DFT results

crystal	space group	case	theory	remark	result	experiment
Hf3NbO8	P-4m2	-2.25% biaxial strain in the (001) plane, other dimensions held	LDA	doubtful: the average over energy may be far from the value at the Fermi level itself, and can even change the other way	electronic density of states near the Fermi level (within about 0.4 eV) 0.313 states/eV per atom	-
Ag2CoCu3	P3m1, trigonal	-	r2SCAN	-	V/N 13.6 Å3/atom	-
Fe2O3Pr2Se2	I4/mmm, tetragonal	-	LDA (VWN)	-	electronic density of states near the Fermi level (within about 0.2 eV) 2.855 states/eV per atom; spin polarization near EF 73.34 %; highest spin magnetic moment among all atomic sites 2.713 μB	-
GeMoSi2Ti4	Imm2, orthorhombic	-	r2SCAN+SOC	doubtful: it includes the strain energy of another functional's geometry	formation energy per atom -0.45 eV atom⁻¹	-
AgCu2I4	P-42m, tetragonal	+1% (110) biaxial strain	MACE-MPA-0 (machine-learned potential)	-	V/N 34.1 Å3/atom	-
NbPdSe6Ta	Cm, monoclinic	with the lattice vectors of TaNbPdS6	rev-vdW-DF2	-	calculated band gap Eg 0.00 eV	-
Ga2Al5Sb7	R3m	+1% biaxial strain in the (0001) plane	PBEsol	-	hole eff. mass (directional harmonic avg.) 0.121 m_e; total energy per atom referenced to zero strain 2.011 meV atom⁻¹; avg. in-plane stress (+ = tension) 1.119 GPa	-
MoS2	P-6m2, hexagonal	+3% (0001) biaxial strain	PET-OMat-S+D3(BJ) (machine-learned potential)	-	V/N 18.8 Å3/atom	unstrained MoS2 (R3m): volume = 17.61 Å³/atom (diffraction)
Ag7Pt3	Amm2, orthorhombic	-	optPBE-vdW	doubtful: it includes the strain energy of another functional's geometry	formation energy per atom 0.05 eV atom⁻¹	-
Co3HfTa2Zn6	Cmm2, orthorhombic	-	r2SCAN	-	electronic density of states near the Fermi level (within about 0.4 eV) 0.573 states/eV per atom	-
Al8P5Bi3	Amm2	-	mTASK	-	hole eff. mass (directional harmonic avg.) 0.313 m_e	-
Zn2SbTi3O8	R-3m	-	r2SCAN	-	formation energy per atom -2.27 eV atom⁻¹	-
C4H4Cl2	P-1	-	G0W0+BSE	-	exciton binding energy (lowest direct state) 0.888 eV; lowest optically allowed excitonic transition energy 5.062 eV; refractive index at 589 nm including excitonic effects 1.720	-
CuRh2Te4	Fd-3m	-	LDA	-	formation energy per atom -0.27 eV atom⁻¹	-
CdGa2	I4/mmm, tetragonal	-	PET-OMat-S (machine-learned potential)	-	Voigt–Reuss–Hill shear modulus 5.71 GPa; aggregate Young's modulus Y (VRH) 16.43 GPa; stiffness matrix element C11 52.32 GPa; stiffness matrix element C12 39.99 GPa; stiffness matrix element C13 40.95 GPa; stiffness matrix element C33 54.45 GPa	-
HfPTi	P-62m, hexagonal	uniaxial [11-20] strain of +1%	rMS-RPBEl	-	electronic density of states near the Fermi level (within about 0.2 eV) 0.886 states/eV per atom; total energy per atom referenced to zero strain 1.233 meV atom⁻¹; uniaxial stress (+ tensile, − compressive) 2.321 GPa	-
Bi2PS	R-3m, rhombohedral	with the lattice vectors of Bi2AsS	r2SCAN	-	mean Fermi velocity ⟨vF⟩ 7.990 10⁵ m/s	-
AlAs4B3	R3m, rhombohedral	-	PBEsol	-	electronic density of states near the Fermi level (within about 0.2 eV) 0.087 states/eV per atom	-
Co4FeIn5	P4/mmm, tetragonal	-	PBEsol	-	calculated band gap Eg 0.00 eV	-
O6Ta2V	P4_2/mnm, tetragonal	-	EV93	not the ground state	magnetic moment 0.33 Bohr magnetons per atom	-
Ag3BiCd2O6	C2/m, monoclinic	-	MACE-MPA-0 (machine-learned potential)	-	Voigt–Reuss–Hill shear modulus 22.40 GPa; aggregate Young's modulus Y (VRH) 61.67 GPa; ν_VRH 0.377; isotropic aggregate VP 3.995 km s⁻¹; transverse elastic wave velocity in the polycrystal 1.777 km s⁻¹; θD from elastic constants 233.8 K	-
Au2Ba3P4	C2/m, monoclinic	-	HISS	doubtful	electronic density of states near the Fermi level (within about 0.2 eV) 0.298 states/eV per atom	-
CaMgOS	P6_3mc, hexagonal	-	LDA	doubtful: it includes the strain energy of another functional's geometry	formation energy per atom -2.47 eV atom⁻¹	-
GeO4Si	Cmmm, orthorhombic	-	LDA	-	formation energy per atom -2.53 eV atom⁻¹	-
BTaW	P4/mbm, tetragonal	-	HSE06	-	formation energy per atom -0.51 eV atom⁻¹	-
Co2NiSc4Zn	R-3m, rhombohedral	uniaxial strain ∥ [1-100]: +4.5%, transverse dimensions constant	r2SCAN	doubtful	total energy per atom referenced to zero strain 16.41 meV atom⁻¹	-
N2SrZr	I-42d, tetragonal	pressure: 1.5 GPa	r2SCAN	-	me* 0.59 m_e	-
Ti8InC4	I4/m	-	GFN1-xTB (tight binding)	-	V/N 12.0 Å3/atom	-
C2H2BClF3N	P-1, triclinic	pressure: 1.5 GPa	r2SCAN+D3(BJ)	-	V/N 11.1 Å3/atom	C2H2BClF3N (P-1) at ambient pressure: volume = 12.98 Å³/atom (173 K, diffraction)
C6Ge6Si3Sn	Pm, monoclinic	-1% (001) biaxial strain	r2SCAN	doubtful	hole eff. mass (directional harmonic avg.) 0.470 m_e	-
Ge2Mn	P4/mmm, tetragonal	ferromagnetic	PBEsol	-	magnetic moment 0.22 Bohr magnetons per atom	-
Pb3SnTe4	C2/m, monoclinic	+0.5% (001) biaxial strain	CHGNet 0.3.0 (machine-learned potential)	-	V/N 34.9 Å3/atom	-